Simulation summary

## Mg4CdS5 [I-4m2]
r2SCAN results
ρ_calc: 2.65 g/cm3
E_hull (compound itself excluded from the hull): 27 meV per atom
E_coh: 3.75 eV per atom

## GdCuIn [P-62m, No. 189]
r2SCAN results
magnetization M: 2.56 μB per atom

## TiIr7 [Fm-3m, No. 225], (111) surface
r2SCAN results
surface formation energy: 2.54 J/m^2

## calcite calcium carbonate [R-3c, No. 167]
r2SCAN results
magnetization M: 0.00 μB per atom

## Hf3NbCo8 [R3m, No. 160]
r2SCAN results
magnetization M: 0.77 μB per atom

## Pt7Ge(SO4)8 [P-1, No. 2]
HSEsol results
mean atomic volume: 14.8 Å³ per atom

## Ag2CdGeSe2S2 [C2, No. 5]
r2SCAN+rVV10 results
bulk modulus K: 54 GPa

## CuPt-ordered GaAlAs2
HSE06+D3 results
computed smallest direct band-gap energy E_g,dir: 1.93 eV
computed fundamental gap including spin–orbit effects: 1.82 eV
ρ_calc: 4.63 g/cm3
E_hull (compound itself excluded from the hull): 4 meV per atom

## Ga2AlSb3 [I-4m2, No. 119]
HSE06 results
computed smallest direct band-gap energy E_g,dir: 1.18 eV
computed fundamental gap including spin–orbit effects: 0.95 eV

## BaCaTi2O6 [P4/mmm]
HSE06 results
formation enthalpy: -3.21 eV per atom

## Zn(NO3)2·2H2O [P21/c, No. 14]
r2SCAN+D4 results
shear modulus G: 17 GPa
modulus of elasticity in tension: 43 GPa

## TiMn2Ga5 [I4/mmm, No. 139]
r2SCAN results
formation enthalpy: -0.30 eV per atom

## GaSiTe [R-3m]
r2SCAN results
electronic part of the relative permittivity at the r²SCAN level: 9.37

## Ag3Hg2In3Se8 [P-4]
r2SCAN+rVV10 results
ρ_calc: 6.32 g/cm3
E_hull (compound itself excluded from the hull): 8 meV per atom
E_coh: 2.96 eV per atom

## chalcopyrite magnesium silicon arsenide
G0W0 with spin-orbit coupling results
computed energy gap: 2.07 eV
measured: band gap 1.83 eV

## Mn3Ga2Al2 [I4/mmm, No. 139]
r2SCAN results
maximum on-site magnetic moment: 3.23 Bohr magnetons
net magnetization: 0.40 T
unsigned degree of spin polarisation at E_F: 13 %
magnetic energy difference ΔE = E_other − E_FM (lowest-energy other order): -35 meV per magnetic atom

## Nb3MoRu [Cmcm, No. 63]
r2SCAN results
computed energy gap: 0.00 eV

## UNiSb2 [P4/nmm]
r2SCAN+rVV10 results
maximum on-site magnetic moment: 2.35 Bohr magnetons
net magnetization: 0.00 T
unsigned degree of spin polarisation at E_F: 0.00 %
magnetic energy difference ΔE = E_other − E_FM (lowest-energy other order): -43 meV per magnetic atom

## NaYMg30O32 [P4/mmm, No. 123], (001) surface
r2SCAN results
surface formation energy: 0.97 J/m^2

## CaCu5-type LaCu5
r2SCAN results
mean atomic volume: 15.5 Å³ per atom

## MgCdSeS [Pna21, No. 33]
HSE06 results
computed energy gap: 2.89 eV

## La4AuTe3 [Pm-3m, No. 221], neutral La vacancy defect
r2SCAN+rVV10 results
net moment change per monovacancy (ΔM_vac): 0.00 Bohr magnetons

## Ba2CaIrO6 [Fm-3m, No. 225]
r2SCAN results
bulk modulus K: 122 GPa

## LaNi2Si2 [I4/mmm, No. 139]
r2SCAN results
bulk modulus K: 124 GPa